Simulation summary

DFT (LDA) run on SrSnO₃ (strontium tin oxide) (Pm3̄m), P = 20 GPa finished: mean atomic volume = 11.8 Å³/atom; vs experimental value: SrSnO3 (Pnma) at ambient pressure: volume = 13.07 Å³/atom (diffraction)
MACE-MPA-0 (machine-learned potential) run on Au₂Pd₂SnSb (gold palladium tin antimonide) (Pmm2) (remark: doubtful: it relaxed to a cell whose proportions differ from the given one's by over 8%) finished: mean atomic volume = 22.1 Å³/atom
PET-MAD-S 1.6 (machine-learned potential) run on Ca₂F₃Cl (R3m), P = 2 GPa finished: mean atomic volume = 16.2 Å³/atom
Tersoff (force field) run on Ge₅Si (P3m1), (112̄0)-plane biaxial strain: +1.5% finished: mean atomic volume = 22.7 Å³/atom
PET-MAD-S 1.6 (machine-learned potential) run on Nb-W compound NbW (Pm3̄m), P = 12 GPa finished: mean atomic volume = 15.9 Å³/atom
PET-MAD-S 1.6 (machine-learned potential) run on SnTiO₂Se (Pmm2) (remark: doubtful: it relaxed to a cell whose proportions differ from the given one's by over 8%) finished: mean atomic volume = 18.2 Å³/atom
RPBE run on FeSi-type CoGe finished: mean atomic volume = 12.8 Å³/atom
PBE+D3(BJ) run on AlBN₂ (P6̄m2) finished: mean atomic volume = 12.3 Å³/atom
DFT (PBEsol) run on TaWCN (Cm), +1.5% uniaxial strain along [010] finished: mean atomic volume = 10.6 Å³/atom
DFT (PBEsol) run on Ag-Cu-Al compound AgCu₂Al₆ (P2/m) finished: mean atomic volume = 17.0 Å³/atom
DFT (PBE) run on SnMoO₄F₂ (Pmmm) finished: mean atomic volume = 15.6 Å³/atom
DFT (r2SCAN) run on Co-Al compound CoAl₃ (P4/mmm) finished: mean atomic volume = 13.7 Å³/atom
GFN1-xTB (tight binding) run on rock-salt TiN, (001)-plane biaxial strain: +1.2% finished: mean atomic volume = 9.3 Å³/atom; vs experimental value: unstrained TiN (Fm-3m): volume = 9.49 Å³/atom (diffraction)
DFT (PBEsol) run on zinc-blende GaAs finished: mean atomic volume = 23.2 Å³/atom; vs experimental value: volume = 22.59 Å³/atom (diffraction)
DFT (PBE) run on TiNbGa2 (Pmmm), -1.5% biaxial strain in the (001) plane finished: mean atomic volume = 16.0 Å³/atom
DFT (LDA) run on LiBSe2 (P3m1), -1.5% biaxial strain in the (0001) plane finished: mean atomic volume = 16.8 Å³/atom